Calculated properties

Crystal	Space group	Case	Theory	Remark	Volume per atom [A^3/atom]	experiment
PbCoTaO₅	C2/c	-	PBE+U	-	14.3	-
Cu2ZnO4	I41/a	-	r²SCAN	-	10.2	-
MgMnTe₂	Cm	-	MACE-MPA-0 (machine-learned potential)	-	33.9	-
In₂PBi	R3m	-2.4% [112̄0] uniaxial strain	GGA-PBEsol	-	31.0	-
AuNiPdSn	P3m1	-	GGA-PBEsol	-	17.7	-
ZrTiSi₂	Pmn2₁	-2.4% isotropic strain within the (001) plane	PET-OMat-S (machine-learned potential)	-	15.8	-
Ga₂AlNP₂	Imm2	under 20 GPa pressure	GGA-PBEsol	-	14.4	-
MoSn2	P6222	-	DFT-LDA	-	18.7	-
In₃AlP₄	Amm2	+1% [010] uniaxial strain	GGA-PBE	-	25.0	-
cubic PbZrO₃	-	-	GGA-PBEsol	-	14.2	PbZrO3 (Pbam): volume = 14.25 Å³/atom (300 K, diffraction)
CaMg₂Bi₂	P3̄m1	+1% [11̄00] uniaxial strain	PET-OMat-S (machine-learned potential)	-	31.0	unstrained CaMg2Bi2 (P-3m1): volume = 29.57 Å³/atom (173 K, diffraction)
Y2Zr2O5Se2	I4/mmm	at 4 GPa	GGA-PBEsol	-	16.6	-
K2TlScBr6	Fm-3m	at 8 GPa	PET-OMat-S (machine-learned potential)	-	30.4	-
CsCl-type RhAl	-	under 5 GPa pressure	r²SCAN	-	13.1	-
CuCd	Pm3̄m	+1.5% isotropic strain within the (001) plane	r²SCAN	-	15.7	-
Ru2Br3I3	Amm2	-	PBE+D3(BJ)	-	28.7	-
Zr₃TiS₈	Pmm2	-	GGA-PBEsol	-	23.0	-
CsCl-type LiAg	-	-	r²SCAN	-	15.7	volume = 15.90 Å³/atom (diffraction)
BaPbSn₂O₆	P4/mmm	-0.8% isotropic strain within the (001) plane	SevenNet-0 (machine-learned potential)	-	14.2	-
Sr₂SnTiO₆	Pmm2	-	rigid-ion Morse (force field)	doubtful	12.8	-
InSbSeTe₂	R3m	-	DFT-LDA	-	28.3	-
AlBNSb	Cm	-0.75% [010] uniaxial strain	r²SCAN	-	15.7	-
InAlO3	Imma	-2% biaxial strain in the (010) plane	CHGNet 0.3.0+D3(BJ) (machine-learned potential)	-	9.9	-
NbTi₃C₄	R3̄m	-1% isotropic strain within the (0001) plane	MACE-MPA-0 (machine-learned potential)	-	10.3	-
ScBN₂	P3m1	under 4 GPa pressure	r²SCAN	-	10.0	-
WMoN₂	P3m1	+0.5% isotropic strain within the (0001) plane	PET-MAD-S 1.6 (machine-learned potential)	-	10.1	-
WN₂	Fd3̄m	+1.5% [001] uniaxial strain	PET-MAD-S 1.6 (machine-learned potential)	-	25.8	unstrained WN2 (R-3m): volume = 13.18 Å³/atom (diffraction)
W₃Mo	R3̄m	+2.4% isotropic strain within the (112̄0) plane	r²SCAN	-	16.4	-
KAu2Br3	Cmcm	-	PET-OMAD-S (machine-learned potential)	-	34.0	-
rock-salt TiC	Fm3̄m	under 2.5 GPa pressure	GGA-PBE	-	10.0	TiC (Fm-3m) at ambient pressure: volume = 10.13 Å³/atom (diffraction)
Zr₂Ti₂CoPt	C2/m	-2% isotropic strain within the (100) plane	EAM (force field)	-	17.3	-
Heusler AuAgZn₂	-	+1.6% isotropic strain within the (001) plane	GGA-PBEsol	-	15.2	unstrained AuAgZn2 (Fm-3m): volume = 15.60 Å³/atom (diffraction)